- Hf6N2O (No. 162): HSE06 heat of formation -1.4 eV atom⁻¹
- Pd2PtAu (No. 123), with the lattice vectors of Pd2CoAu: EAM (force field) (remark: without LO-TO splitting) highest phonon wavenumber at q = 0 (without LO–TO splitting) 204 cm-1
- GeRu2O6 (P-31m): PBEsol electronic DOS in a window of about ±0.2 eV centered on the Fermi energy 0.585 states/eV per atom, spin polarization P close to the Fermi level 32.01 %, max. atomic spin moment ms 0.593 Bohr magnetons
- MgGaAlS2Te2 (No. 1): r2SCAN static εr 9
- InNbO4 (P2/c): r2SCAN V/N 12 Å³/atom [experiment: volume = 11.96 Å³/atom (diffraction)]
- LiPd2Au9 (No. 164): LDA V/N 16 Å³/atom
- dhcp Pd (No. 194), uniaxial strain ∥ [11-20]: -0.8%: GFN1-xTB (tight binding) min. optical phonon freq. at Γ (imag. as negative) 38.24 cm-1
- Sc2ZnGa (No. 225): WC electronic DOS in a window of about ±0.2 eV centered on the Fermi energy 0.691 states/eV per atom, mean Fermi velocity ⟨vF⟩ 3.027 10⁵ m/s
- ordered SnS0.25Se0.25Te0.5 (No. 166), under an applied pressure of 3 GPa: AM05 V/N 27 Å³/atom
- Sc4Al2CN (No. 164), with the lattice vectors of Sc4Ga2CN: AM05 electronic DOS in a window of about ±0.2 eV centered on the Fermi energy 0.615 states/eV per atom
- Gd3RbTl2S6 (No. 12): PBEsol (remark: doubtful) electron effective mass m* 3.21 m_0
- Hg2Zn3S2Te3 (R3m): optB88-vdW (remark: doubtful: it includes the strain energy of another functional's geometry) heat of formation -0.4 eV atom⁻¹
- ordered SbSe1.5S0.5 (No. 8): HSE06+D3(BJ) V/N 25 Å³/atom
- Mo2GaC MAX phase (No. 194), (0001) in-plane biaxial strain of +1%: r2SCAN (remark: without LO-TO splitting) highest phonon wavenumber at q = 0 (without LO–TO splitting) 593 cm-1
- ordered PbS0.2Se0.8 (No. 160): PBEsol heat of formation -0.3 eV atom⁻¹
- SrOF (C2/m): LMBJ (remark: doubtful) electron effective mass m* 2.65 m_0